First-principles data

ZnIn2Te4 in I-4 / PET-OMat-S (machine-learned potential) (remark: without LO-TO splitting) / highest zone-center phonon: 168 cm⁻¹; vs measured: highest zone-centre phonon 171 cm⁻¹ (far-infrared reflectivity)
CoIr2Si6 (cobalt iridium silicide) in P-3m1, No. 164 / PBE / formation energy: -0.48 eV per atom
MnZnOS in P3m1, -2.25% uniaxial strain along [0001], other dimensions held / PBE+U / magnetic moment: 1.25 μB per atom
ordered W0.25Mo0.75Te2 in Pmm2, No. 25, +2% equibiaxial strain in (010) / HSE06@PBE / calculated smallest direct gap: 1.221 eV
calcium metavanadate in C2/m, No. 12, at 3 GPa / r²SCAN / hole mass (harmonic mean over directions): 2.277 m_e
Sn2SiC in R3m, No. 160 / rev-vdW-DF2 / density of states within about 0.2 eV of the Fermi level: 0.408 states/eV per atom / mean Fermi velocity: 6.941 10⁵ m/s
ordered Ga0.5Al1.5S3 in R3, No. 146, +1.6% equibiaxial strain in (0001) / PBE / strain normal to the (0001) plane: -0.933 %
Ag-Cd-Pb compound Ag2CdPb in F-43m, No. 216 / PBE+D3(BJ) / density of states within about 0.2 eV of the Fermi level: 0.345 states/eV per atom / mean Fermi velocity: 10.88 10⁵ m/s
Li3Cu3PAs in P3m1, No. 156, -1% uniaxial strain parallel to [1-100] / PET-OMat-S (machine-learned potential) / volume: 13.8 Å³ per atom
SnSi3O8 in C2 / SevenNet-0 (machine-learned potential) / volume: 16.5 Å³ per atom
ZrSi2O6 in C222, -4.5% biaxial strain in the (100) plane / LDA (remark: doubtful) / hole mass (harmonic mean over directions): 2.097 m_e
Co-Ag-Cu compound CoAgCu in Imm2, No. 44 / PBEsol / magnetic moment: 0.54 μB per atom
alpha-SnO in P4/nmm, +1.5% biaxial strain in the (001) plane, other dimensions held / optB88-vdW (remark: doubtful: the pseudopotential, basis or grid may have caused an error; without LO-TO splitting) / highest zone-center phonon: 534 cm⁻¹
NaCu4S3 (sodium copper sulfide) in P4/mmm, No. 123 / PBE / formation energy: -0.40 eV per atom
cristobalite-type boron phosphate / PBE / volume: 11.0 Å³ per atom; vs measured: volume 10.38 Å³/atom (diffraction)
GeSSe, 2D sheet, fixed SnSSe cell / HSE06@PBE / calculated band gap: 1.07 eV